First-principles data

compound & symmetry & case & theory & remark & result & lab value \\
\hline
MgZn2Te3 & Imm2 & - & r²SCAN+rVV10 & - & density 4.99 g/cm³; energy above competing phases 15 meV/atom; cohesive energy 2.80 eV/atom & - \\
Ca16Cr15SeO48 & P-1 & - & r²SCAN+U & the magnetic order is undecided & largest atomic moment 2.17 μB; magnetisation 0.11 T; lead of parallel spins over the best other order -6 meV per magnetic atom & - \\
Y3ScO6 & R-3 & - & r²SCAN+rVV10 & - & bulk modulus 159 GPa & - \\
(310) Cu2SiS3 surface & Cmc2_1 & - & DFT-r2SCAN & - & surface energy 0.40 J/m² & - \\
Pd15InBi4 & P4/mmm & interstitial B & DFT-r2SCAN & - & binding energy of one added B atom -0.02 eV; volume that one added B atom takes up 10.0 Å³; change of the cell's net moment with one B atom added 0.00 μB & - \\
Ca24Co5ScO36 & P-3 & - & r²SCAN+U & - & bulk modulus 121 GPa & - \\
BiIn3S6 & P2_1/m & - & r²SCAN+rVV10 & - & shear modulus 22 GPa; Young's modulus 55 GPa & - \\
SmHf2Rh3 & P4/mmm & - & DFT-r2SCAN & - & bulk modulus 148 GPa & - \\
tricalcium aluminate & R3c & - & DD-r²SCANH & - & theoretical band gap 7.38 eV & - \\
niobium trisulfide-I & - & - & r²SCAN+rVV10 & - & density 4.09 g/cm³; energy above competing phases 21 meV/atom; cohesive energy 4.95 eV/atom & density = 4.143 g/cm³ (distorted ZrSe3 type) \\
SrMg6Si2 & C2/m & - & DFT-r2SCAN & - & shear modulus 31 GPa; Young's modulus 75 GPa & - \\
LiSrBS3 & Pnma & - & DFT-r2SCAN & - & shear modulus 21 GPa; Young's modulus 54 GPa & - \\
(117) TcFe8 surface & Fmmm & - & DFT-r2SCAN & - & work function 4.67 eV & - \\
SmSnF7 & P21/c & - & DFT-r2SCAN & - & volume 15.2 Å³ per atom & - \\
Lu6WBi2 & P-62m & - & DFT-r2SCAN & - & volume 26.9 Å³ per atom & - \\
(105) Cu3Au2 surface & I4/mmm & slab: large & DFT-r2SCAN & relaxed again to a c axis 16% shorter than its try's & adsorption energy of F by r2SCAN -0.513 eV & - \\
(110) FeSi-type RhSn surface & - & slab: large & DFT-r2SCAN & - & adsorption energy of S by r2SCAN -1.022 eV & - \\
(10-14) Sr2ZnSn3 surface & P6_3/mmc & - & RPBE & - & adsorption energy of H by RPBE -0.64 eV & - \\
ordered Hf1.5Zr0.5C & R-3m & dilute I solute & DFT-r2SCAN & - & heat of solution of I on C's site 3.58 eV; heat of solution of I on C's site at saturation 5.16 eV; change of volume by one atom of I on C's site 19.6 Å³ & - \\
Sc3TaN4 & R-3m & - & DFT-r2SCAN & - & density 6.97 g/cm³; energy above competing phases 69 meV/atom; cohesive energy 6.86 eV/atom; states at Fermi level 0.20 per eV per atom & - \\
Na2PdO2 & Immm & - & DFT-r2SCAN & - & electronic permittivity by r2SCAN 4.23 & - \\
TaVO5 & Pnma & - & r²SCAN+U & - & volume 16.4 Å³ per atom & volume = 16.19 Å³/atom (diffraction) \\
Zr4BN3 & Pm-3m & - & DFT-r2SCAN & - & bulk modulus 234 GPa & - \\
Mn5Fe2 & C2/c & - & DFT-r2SCAN & - & density 6.88 g/cm³; energy above competing phases 81 meV/atom; cohesive energy 3.56 eV/atom; states at Fermi level 0.54 per eV per atom & - \\
BaAl2Ge2 & Pnma & (100) surface & DFT-r2SCAN & - & work function 2.49 eV & - \\
ordered In2Sn0.125Ge0.875Te4 & I-4 & - & HSEsol & - & volume 35.3 Å³ per atom & - \\
Nd8Cr7IrO24 & P-1 & (1-10) surface & r²SCAN+U & - & surface energy 1.71 J/m² & - \\
Ho3ScO6 & R-3 & - & G0W0 with the Bethe-Salpeter equation (from r²SCAN) & 4f levels left out & theoretical optical gap by G0W0 and the Bethe-Salpeter equation 6.16 eV; energy of the lowest direct exciton by G0W0 and the Bethe-Salpeter equation 6.16 eV; theoretical binding energy of the exciton that the optical gap counts 0.55 eV & - \\
marcasite-type ruthenium dinitride & - & - & DFT-PBEsol & - & bulk modulus 333 GPa & bulk modulus = 330 GPa (equation of state) \\
SmBiO2Br2 & P4mm & - & r²SCAN+rVV10 & - & barrier to sliding 12.01 meV/Å²; barrier to sliding, at the harder gap if there are two 12.01 meV/Å² & - \\
(100) SrMg4Pd2 surface & P4_2/mnm & - & RPBE & on (100), next to Mg, Pd and Sr & energy of H2's fragments side by side in RPBE -0.49 eV & - \\
YAgTe2 & P-421m & (102) surface & r²SCAN+rVV10 & - & surface energy 0.58 J/m² & - \\